DFT results

When triclinic HfTi$_{3}$CN$_{2}$ (P1) (uniaxially strained by -1.6% along [100]) is calculated with DFT-r2SCAN, the lattice constant a is 5.786 Å, the lattice constant b is 5.950 Å, the lattice constant c is 6.110 Å, the density is 7.417 g/cm³, the mean distance to the nearest neighbour is 2.093 Å and the shortest distance from C to its first shell of neighbours is 2.081 Å.
When rhombohedral Be$_{2}$BO$_{3}$H (R$\bar{3}$c) (ε$_{biax}$ = +3% in the (0001) plane, all other strains zero) is calculated with DFT-HSE06, the electron effective mass is 1.37 m_e.
When tetragonal Rb$_{2}$LiAuH$_{6}$ (I4/mmm) is calculated with DFT-HSE06, the calculated smallest direct gap is 3.876 eV and the hole mass (harmonic mean over directions) is 0.862 m_e.
We ran DFT-HSE06 on rhombohedral CsKIn$_{2}$F$_{6}$ (R3) (biaxial ε$_{∥}$ = +0.8%, (10$\bar{1}$0) plane) and found that its calculated smallest direct gap is 4.381 eV.
We ran MACE-MPA-0 (machine-learned potential) on tetragonal K$_{5}$AuO$_{2}$Se (P4/mmm) and found that its formation energy is -1.15 eV/atom.
We ran revTPSS on SiP2O7 (P63/m) (+2% biaxial strain in the (0001) plane) (remark: doubtful) and found that its hole mass (harmonic mean over directions) is 1.825 m_e.
We ran PBEsol+D3 on body-centered tetragonal indium metal (uniaxially strained by +3% along [001]) and found that its volume is 24.8 Å³/atom. In the lab, unstrained In (I4/mmm) shows a volume of 26.14 Å³/atom (diffraction).
We ran DFT-r2SCAN on orthorhombic Ti$_{3}$PtB$_{4}$ (Pmmm) and found that its density of states within about 0.2 eV of the Fermi level is 0.296 states/eV per atom.
We ran DFT-r2SCAN on InGa2P2Sb (Imm2) and found that its longest distance from Sb to its first shell of neighbours is 2.752 Å.
When orthorhombic Rb$_{2}$Ag$_{2}$ZrSe$_{4}$ (C222) (at 4 gigapascals) is calculated with DFT-r2SCAN, the onset of strong absorption (10 per μm) is 2.821 eV, the reflectance at 589 nm is 21.90 %, the refractive index at 589 nm is 2.760, the extinction coefficient at 589 nm is 0.002, the refractive index at 193 nm is 1.924 and the extinction coefficient at 193 nm is 1.184.
We ran rVV10 on C3H12TlN (R3m) (at 3 GPa) (remark: doubtful) and found that its electron effective mass is 2.44 m_e.
When monoclinic C$_{6}$H$_{6}$INO (P2$_{1}$) (at 1 gigapascals) is calculated with rVV10 (remark: doubtful), the electron effective mass is 3.86 m_e.
We ran MS-B86bl on BaP2O4H4 (Ccce) (+0.5% uniaxial strain along [001]) and found that its electron effective mass is 0.73 m_e.
We ran MACE-MPA-0 (machine-learned potential) on tetragonal MgIr$_{8}$ (I4/mmm) and found that its shear modulus (Hill average) is 171.7 GPa, its Young's modulus (Hill average) is 441.1 GPa, its elastic constant C11 is 571.2 GPa, its elastic constant C12 is 192.1 GPa, its elastic constant C13 is 250.6 GPa and its elastic constant C33 is 536.2 GPa.
When monoclinic SrMg$_{4}$O$_{5}$ (C2/m) is calculated with DFT-r2SCAN, the calculated band gap is 4.13 eV.
When tetragonal Pd$_{10}$InHgSe$_{2}$ (I4/mmm) (biaxial ε$_{∥}$ = -1%, (001) plane) is calculated with DFT-r2SCAN, the volume is 16.5 Å³/atom.
When Ru3Ga (Pm-3m) is calculated with DFT (LDA), the formation energy is 0.17 eV/atom.
We ran DFT-r2SCAN on UPd5Al2 (I4/mmm) (+2.25% biaxial strain in the (110) plane, other dimensions held) and found that its density of states within about 0.2 eV of the Fermi level is 0.700 states/eV per atom, its spin polarisation near the Fermi level is 68.95 % and its largest spin moment on one atom is 2.382 μB.
We ran DFT-PBEsol on tetragonal Zr$_{3}$Ga$_{2}$ (P4/mbm) and found that its formation energy is -0.58 eV/atom.
When purple plague (AuAl$_{2}$) ([001]–[110] shear strain: +4.5%) is calculated with DFT-PBEsol, the density of states within about 0.2 eV of the Fermi level is 0.304 states/eV per atom, the mean Fermi velocity is 10.55 10⁵ m/s, the energy relative to the unstrained cell is 5.169 meV/atom and the shear stress is 2.298 GPa.
We ran PET-MAD-S 1.6+D3(BJ) (machine-learned potential) on trigonal MgHgZnS$_{3}$ (P3m1) and found that its lowest optical phonon at the zone centre (negative if imaginary) is 18.83 cm⁻¹.
When ZnP2 (R3m) (-0.5% biaxial strain in the (11-20) plane) is calculated with DFT-HSE06, the calculated band gap is 0.00 eV. As measured, unstrained ZnP2 (β, monoclinic) has a band gap of 1.6 eV (single crystal, exciton series limit, exciton absorption series).
When tetragonal TaPt$_{6}$Ga (P4/mmm) is calculated with DFT-HSE06, the lowest optical phonon at the zone centre (negative if imaginary) is 79.51 cm⁻¹.
We ran PET-OMat-S (machine-learned potential) on orthorhombic BaYCuTe$_{2}$Se (Cmc2$_{1}$) and found that its lowest optical phonon at the zone centre (negative if imaginary) is 33.02 cm⁻¹.